* tin sesquioxide in #148, two-dimensional (2D) nanosheet, 2 layers: SOGGA ionization energy 5.25 eV
* CrMnRuSb in #216, neutral Cr vacancy (VCr), 32-atom cell: r2SCAN meta-GGA density of states within about 0.4 eV of the Fermi level 0.357 states/eV per atom, spin polarisation near the Fermi level 77.53 %, net spin moment of the cell 58.05 μB, largest spin moment on one atom 4.112 μB
* MgCd2STe2 in Cm, Se substituting for Te (next to 2 Cd and 2 Mg), 1 in 12: SevenNet-0+D3(BJ) (machine-learned potential) substitution energy -0.56 eV
* Pt3B2 in R-3c, (10-10) surface, 5.1 Å film: r2SCAN meta-GGA surface energy 1.33 J/m2
* TaAu, thin film exposing the (101) face, about 12 Å thick ({111} on the underlying cubic axes), with Nb for the outermost Ta: DFT-LDA density of states within about 0.2 eV of the Fermi level 0.796 states/eV per atom
* InAl5 in #123, Ge substitutional on Al (GeAl) (site 1 of 3), 1 in 20: r2SCAN meta-GGA substitution energy 0.51 eV
* TiP4 in #15: MACE-MPA-0 (machine-learned potential) volume 17.4 Å³/atom
* BaCa3Au2O4Cl2 in Pm: SevenNet-0 (machine-learned potential) volume 21.4 Å³/atom
* Sr2Ca2FePtO8 in Amm2: DFT (PBEsol) net magnetic moment 0.28 μB/atom
* IrCo2Ni2Al5 in P4mm, (110) surface, 6.1 Å film: DFT (PBEsol) density of states within about 0.2 eV of the Fermi level 0.561 states/eV per atom, spin polarisation near the Fermi level -3.86 %, largest spin moment on one atom 0.186 μB
* Y2Sc2Sb3Te in #65: r2SCAN meta-GGA formation energy -1.31 eV/atom
* Hf6NbC4N3 in Cm, neutral C vacancy (site 3 of 4), 42-atom cell, from the pure elements: HSE06 hybrid DFT (remark: doubtful: it includes the strain energy of another functional's geometry) formation energy 1.40 eV
* D022 NbPd3 in #139, Zr substitutional on Pd (ZrPd) (site 1 of 2), 1 in 27: HSE06 hybrid DFT density of states within about 0.4 eV of the Fermi level 0.388 states/eV per atom
* Zn2NBr in #33, P substitutional on N (PN), 1 in 8: DD-RSH-CAM calculated widest gap near the Fermi level 3.411 eV, calculated gap between filled and empty levels 3.411 eV; vs observed: undoped Zn2NBr (Pna21): band gap = 3.28 eV
* Ti2RuAu in #123, Hf substitutional on Ti (HfTi), 1 in 16: rev-vdW-DF2 (remark: doubtful: it includes the strain energy of another functional's geometry) substitution energy -0.17 eV
* Sn3AsTe2 in #12: r2SCAN+rVV10 density of states within about 0.2 eV of the Fermi level 0.453 states/eV per atom
* SnGe3 in P-6m2: HSE06 hybrid DFT calculated gap between filled and empty levels 0.028 eV
* TaMo2CN2 in #187, (11-20) surface, 5.8 Å film: HSE06 hybrid DFT calculated band gap 0.00 eV
* Hf4ZnAlN2 in #187, (11-20) surface, 8.0 Å film: DFT (PBEsol) density of states within about 0.2 eV of the Fermi level 0.620 states/eV per atom
* Be2SiCN4 in #82: DFT (PBEsol) mean electron effective mass 0.38 m_e
* niobium monoxide in #221, Pb substitutional on Nb (PbNb), 1 in 12: PBEsol+DMFT largest lasting moment of a d shell in the paramagnet 0.122 μB, largest instantaneous moment of a d shell 1.594 μB
* Ga8P3As2Sb3 in #156, Sn substitutional on Ga (SnGa) (next to 1 P and 3 Sb), 1 in 24: r2SCAN+rVV10 substitution energy 1.50 eV
* MgSnIn4Se8 in #160: r2SCAN+SOC density of states within about 0.4 eV of the Fermi level 0.192 states/eV per atom
* Mn2Fe3Ni3 in #99, Co substitutional on Ni (CoNi) (next to 4 Fe, 4 Mn and 4 Ni), 1 in 12: r2SCAN meta-GGA density of states within about 0.4 eV of the Fermi level 0.626 states/eV per atom, spin polarisation near the Fermi level -50.62 %, net spin moment of the cell 72.69 μB, largest spin moment on one atom 3.637 μB
* LaRhPF in #129, (100) surface, 7.8 Å film: HSE06 hybrid DFT calculated band gap 0.00 eV
* MgZr5Zn4 in #123, (110) surface, 9.4 Å film: DFT (PBEsol) density of states within about 0.2 eV of the Fermi level 0.939 states/eV per atom
* In3B3P5As in #156, Si substitutional on B (SiB) (next to 3 As and 1 P), 1 in 9: r2SCAN-L density of states within about 0.4 eV of the Fermi level 0.101 states/eV per atom
* cadmoselite (cadmium selenide), (10-10) surface, 11.2 Å film: HSE06@PBE calculated band gap 1.90 eV; vs observed: bulk CdSe (P63mc): band gap = 1.7 eV (300 K)
* strontium carbonate in #40, (110) surface, 5.4 Å film: r2SCAN+D4 electron affinity 1.70 eV
* URuAl in #189, neutral Ru vacancy (VRu) (next to 6 Al and 3 U), 27-atom cell: TASK density of states within about 0.4 eV of the Fermi level 1.244 states/eV per atom, spin polarisation near the Fermi level 51.69 %, net spin moment of the cell 19.38 μB, largest spin moment on one atom 2.238 μB
* VMo4 in #166, (0001) surface, 17.9 Å film: mBEEF (remark: doubtful: it includes the strain energy of another functional's geometry) surface energy 3.19 J/m2
* CsLi2Sb in #59: DFT (PBEsol) calculated widest gap near the Fermi level 0.877 eV, calculated gap between filled and empty levels 0.877 eV